{"compound": "BC2P", "space_group": "Pmm2", "method": "HSE06@PBE", "calculated minimum direct energy gap [eV]": 1.708}
{"compound": "WRuIrCo", "space_group": "Pmmm", "system": "+0.75% [100] uniaxial strain", "method": "DFT (PBEsol)", "calculated energy gap [eV]": 0.00}
{"compound": "stannite-type silver zinc tin sulfide", "method": "r2SCAN+D3(BJ)-ATM", "total energy with respect to the I-4 structure [meV per atom]": 19.34}
{"compound": "MnNbSe4", "space_group": "P-6m2", "method": "DFT (PBE)", "mean density of states in a window of roughly ±0.2 eV centred on E_F [states/eV per atom]": 0.684, "spin polarization around the Fermi energy [%]": -6.48, "largest single-site spin moment (m_max) [Bohr magnetons]": 3.300}
{"compound": "PdMnSb", "space_group": "F-43m", "system": "in the unit cell of NiMnSb", "method": "DFT (PBE)", "mean density of states in a window of roughly ±0.2 eV centred on E_F [states/eV per atom]": 0.209, "avg. Fermi velocity v_F [10⁵ m/s]": 9.518, "spin polarization around the Fermi energy [%]": 96.56, "largest single-site spin moment (m_max) [Bohr magnetons]": 3.731, "experiment": "unstrained PdMnSb (F-43m): ordered moment = 3.95 μB (for Mn, XMCD sum rules)"}
{"compound": "AuGaAlSb3", "space_group": "Imm2", "method": "SevenNet-0 (machine-learned potential)", "formation energy per atom [eV per atom]": -0.09}
{"compound": "In2NP", "space_group": "Cm", "method": "PET-OMAD-S (machine-learned potential)", "atomic volume [Å³/atom]": 20.0}
{"compound": "Sr3CoIrO6", "space_group": "R-3c", "system": "+1.5% biaxial strain parallel to (0001)", "method": "CHGNet 0.3.0 (machine-learned potential)", "atomic volume [Å³/atom]": 14.1}
{"compound": "chalcopyrite magnesium silicon nitride", "method": "DFT (r2SCAN)", "one-third of the trace of the high-frequency dielectric tensor": 4.167}
{"compound": "Fe2Co3Cu3", "space_group": "P4mm", "system": "+3.6% biaxial strain in the (001) plane, other dimensions held", "method": "DFT-LDA", "calculated energy gap [eV]": 0.00}
{"compound": "α-GeTe", "space_group": "R3m", "method": "PET-OMat-S (machine-learned potential)", "atomic volume [Å³/atom]": 28.3, "experiment": "GeTe (Fm-3m): volume = 26.81 Å³/atom (diffraction)"}
{"compound": "TaAgAl2", "space_group": "I4/mmm", "system": "in the unit cell of TaNiAl2", "method": "DFT (PBE)", "avg. NN distance r_NN [Å]": 2.750, "mean distance between the silver site and the 12 closest atoms [Å]": 2.760}
{"compound": "AlBNSb", "space_group": "R3m", "method": "DFT (r2SCAN)", "ρ [g cm⁻³]": 4.823, "avg. NN distance r_NN [Å]": 1.991, "length of lattice vector a [Å]": 3.136, "unit-cell edge length c [Å]": 42.09, "average distance from the Sb site to the atoms in its nearest-neighbour shell [Å]": 2.181}
{"compound": "SrAl2PbO6", "space_group": "P4/mmm", "method": "MACE-MPA-0 (machine-learned potential)", "lowest optical phonon frequency at Γ (imaginary shown as negative) [1/cm]": -69.89}
{"compound": "SnGeN2", "space_group": "P21/c", "method": "DFT (PBE)", "formation energy per atom [eV per atom]": 0.13}
{"compound": "GaAlAs2", "space_group": "P-4m2", "method": "DFT (PBEsol)", "atomic volume [Å³/atom]": 22.8}